DFT (r2SCAN) gives InScYN3 in No. 8 (sheared by +3% between the [001] and [010] axes) a hole effective mass (harmonic mean over directions) of 0.485 m0, a strain energy of 4.426 meV per atom and a τ of 3.633 GPa.
DFT (PBE) predicts that ordered Co2Hf0.5Zr0.5Si2 in No. 65 (uniaxial strain ∥ [010]: -1.5%) has a cell parameter a of 5.306 Å, a cell parameter along the b axis of 9.491 Å, a c of 5.307 Å, a volumetric mass density of 7.676 g/cm³, a mean nearest-neighbour distance of 2.366 Å and a shortest Zr–neighbor distance in the first coordination shell of 2.895 Å.
PET-OMat-S (machine-learned potential) predicts that FePtNi6 in Pmm2 has a B0 of 190 GPa.
DFT (PBEsol) gives Lu2CoIn3 in P63/mmc (no spin) a N(E) within ~0.4 eV of EF of 0.686 states/eV per atom and a ΔE vs. the FM-initialized calculation of 0.66 meV per Co atom.
MACE-MPA-0 (machine-learned potential) gives Pb2Ge5Si5 in Pm (remark: without LO-TO splitting) a highest phonon wavenumber at q = 0 (without LO–TO splitting) of 369 cm^-1.
DFT (PBEsol) gives AuCu2Cl3 in No. 164 a volumetric mass density of 6.967 g/cm³, a mean nearest-neighbour distance of 2.503 Å, a cell parameter a of 3.396 Å, a c of 10.27 Å and a mean Cu-site bond distance (CN = 6) of 2.467 Å.
optB88-vdW predicts that AgZn3 in P-6m2 (+3.6% biaxial strain in the (0001) plane) has a calculated band gap of 0.0 eV. As measured, unstrained Ag0.25Zn0.75 (alloy, P63/mmc) has a band gap of 0 eV (a metal, no gap).
DFT (PBE) predicts that B2 NiAl in No. 221 has an atomic volume of 12 Å^3/atom. Measurements on NiAl (Pm-3m) find a volume of 11.96 Å³/atom (diffraction).